compound; space group; case; theory; remark; result; lab value
In2BNP2; Cm; -; HSE06; doubtful; calculated lowest direct band-gap energy E_dir 0.637 eV; -
HfO2; P42/nmc; at 2.5 GPa; vdW-DF3-opt1; -; calculated lowest direct band-gap energy E_dir 4.732 eV; HfO2 (monoclinic, P21/c) at ambient pressure: smallest direct gap 5.61 eV (powder, 300 K, diffuse reflectance)
InCuTe2; I-42d; -; HSE06; -; calculated lowest direct band-gap energy E_dir 1.030 eV; band gap 0.97 eV (single crystal, 300 K, direct, n-type, In-annealed, optical absorption)
CoAsO4; C2/m; -1.2% biaxial strain in the (100) plane; HISS; -; calculated lowest direct band-gap energy E_dir 5.756 eV; -
NaY2AgSe4; P2/m; -3% uniaxial strain along [010], other dimensions held; r²SCAN0; -; "calculated lowest direct band-gap energy E_dir 3.636 eV; elastic strain energy 8.380 meV per atom; uniaxial stress (tension positive) -3.550 GPa"; -
Sr2Ba2AsSbBr2; P2/m; -; DD-RSH-CAM; -; calculated lowest direct band-gap energy E_dir 1.992 eV; -
CaLiBN2; I-4m2; -; PBEsol; -; calculated lowest direct band-gap energy E_dir 2.727 eV; -
In2Si2O7; C2/m; +1% uniaxial strain along [001]; DD-PBE0; -; calculated lowest direct band-gap energy E_dir 6.191 eV; -
Na2BeI3Br; Cm; on the lattice of BeAg2I3Br; HSE06; -; calculated lowest direct band-gap energy E_dir 4.846 eV; -
Cu2MgGeSe4; I-42m; -1.5% uniaxial strain along [001]; GW (G₀W₀@HSE06); -; calculated lowest direct band-gap energy E_dir 1.313 eV; -
InAgAt4; I-4; -; HSE06; -; calculated lowest direct band-gap energy E_dir 2.148 eV; -
GeS2; Pna21; on the lattice of SiS2; MGGAC; -; calculated lowest direct band-gap energy E_dir 3.395 eV; -
SrCO3; R3m; -; PBEsol; -; calculated lowest direct band-gap energy E_dir 4.566 eV; -
TlCdCsCl6; P312; -; GW (G₀W₀@HSE06); -; calculated lowest direct band-gap energy E_dir 5.351 eV; -
fergusonite NbLaO4; -; -; HSE06; -; calculated lowest direct band-gap energy E_dir 5.434 eV; band gap 4.35 eV (monoclinic fergusonite, powder, UV-vis diffuse reflectance)
GeSi9; I-4; -; MS1; -; calculated lowest direct band-gap energy E_dir 1.769 eV; -